Ba3W2O9 (R-3c): theory against experiment

Volume. Calculations give 14.99 Å³/atom with DFT-HSE06, 14.05 Å³/atom with DFT (LDA), 14.82 Å³/atom with r2SCANh, 14.89 Å³/atom with DFT-r2SCAN, 14.49 Å³/atom with DFT-PBEsol, 14.59 Å³/atom with r2SCAN+rVV10, 15.66 Å³/atom with MACE-MPA-0 (machine-learned potential) and 14.6 Å³/atom with PET-OMAD-S (machine-learned potential). Experiment gives 14.80 Å³/atom (diffraction) and 14.77 Å³/atom (diffraction).

Lattice constant a. Calculations give 10.16 Å with DFT-r2SCAN, 10.02 Å with DFT (LDA), 10.07 Å with DFT-PBEsol and 10.16 Å with DFT-HSE06. Measurements give 10.136 Å (diffraction) and 10.14 Å (Cs3Tl2Cl9 type, neutron powder diffraction).

Lattice constant c. Calculations give 14.08 Å with DFT-HSE06, 13.69 Å with DFT (LDA), 13.88 Å with DFT-PBEsol and 13.99 Å with DFT-r2SCAN. Experiment gives 13.96 Å (diffraction), 13.973 Å (Cs3Tl2Cl9 type, neutron powder diffraction) and 13.968 Å (diffraction).